First-principles data

compound	symmetry	case	theory	remark	calculated band gap [eV]	measured
La4PtNi2Pd	No. 25	-	HSE12s	-	0.00	-
Bi3SbTe6	No. 166	R-3m order with 17% unlike pairs	HSE06 hybrid DFT	-	0.69	-
ordered Cd0.2Hg0.8Te	No. 82	-	DFT-LDA	-	0.00	Cd0.2Hg0.8Te (alloy, F-43m): band gap 0.15 eV (295 K, standard empirical value)
NaLiSnF6	P312	-	DFT (PBEsol)	-	5.08	-
Ag2Cu3CoSn2	No. 6	-	r2SCAN meta-GGA	-	0.00	-
Ga2GeO5	No. 58	at 5 GPa	r2SCAN meta-GGA	-	3.34	-
NiPbH6	No. 166	+2.4% biaxial strain in the (10-10) plane, other dimensions held	TPSSh	-	3.10	-
AlW4	No. 87	-	HISS	-	0.00	-
HfTiMo2N2	No. 6	+2.25% shear strain between [001] and [010]	LAK	-	0.00	-
Sc2BiSbS6	No. 8	on the lattice of Sc2BiSbSe6	r²SCAN+rVV10+SOC	-	1.09	-
BiAs7S12	No. 6	-	HSE06+D3(BJ)	-	1.56	-
tetragonal barium titanium oxide	No. 99	+3.6% shear strain between [100] and [001]	LDA+U	doubtful	2.03	BaTiO3 (P4mm): band gap 3.3 eV (n-type)
CaLa2TiO6	No. 148	-	r2SCAN meta-GGA	-	3.72	-
Sc4Co2Sn5	No. 12	on the lattice of Y4Co2Sn5	HSE12s	-	0.00	-
IF5 (iodine(V) fluoride)	No. 36	+1% biaxial strain in the (001) plane	DD-r²SCANH	-	9.60	-
SrCuSF	No. 129	-	DFT-LDA	-	1.54	band gap 3.1 eV
C12H8AgN5S3	No. 5	-	PBEsol+D3(BJ)	-	0.00	-
BaMg6Ag4	No. 187	-	HSE06 hybrid DFT	-	0.00	-
IrMoO5	No. 51	-	r2SCAN meta-GGA	-	0.00	-
Ni2Ir4GaAl	P4/mmm	-	HSE06 hybrid DFT	-	0.00	-
Cd5SSeTe3	Cm	+4.5% biaxial strain in the (001) plane, other dimensions held	PBE0	-	1.65	-
N	Cmcm	at 4.5 GPa	QSGW	-	13.12	N2 (Pa-3): optical gap 8.5 eV (film, 6 K, VUV absorption)
MgPb2Sn2Se5	No. 160	on the lattice of MgPb2Sn2S5	HSE06 hybrid DFT	-	0.00	-
V4Mo3Fe	P4/mmm	-	DFT (PBEsol)	-	0.00	-
CaLaGdCu6	No. 187	-	HISS	-	0.00	-
WMo5N3	No. 156	+1% biaxial strain in the (0001) plane	DFT (PBEsol)	-	0.00	-
La3TiO4Cl5	No. 62	-3% biaxial strain in the (100) plane	r2SCAN meta-GGA	-	3.99	-
CsUAuTe3	No. 63	+1.2% biaxial strain in the (010) plane	PBEsol+SOC	-	0.00	-
GaSiP	No. 160	-	r2SCAN meta-GGA	-	1.25	-
V2O5 (vanadia)	No. 15	on the lattice of Ta2O5	evGW0@r²SCAN	-	2.93	unstrained V2O5 (orthorhombic alpha-V2O5, Pmmn): optical gap 2.47 eV (powder, UV-Vis absorption)
HfZr2STe5	No. 8	+1% biaxial strain in the (001) plane	sX-LDA	-	0.00	-
Be8HfTa3	No. 69	-	r²SCAN+SOC	-	0.00	-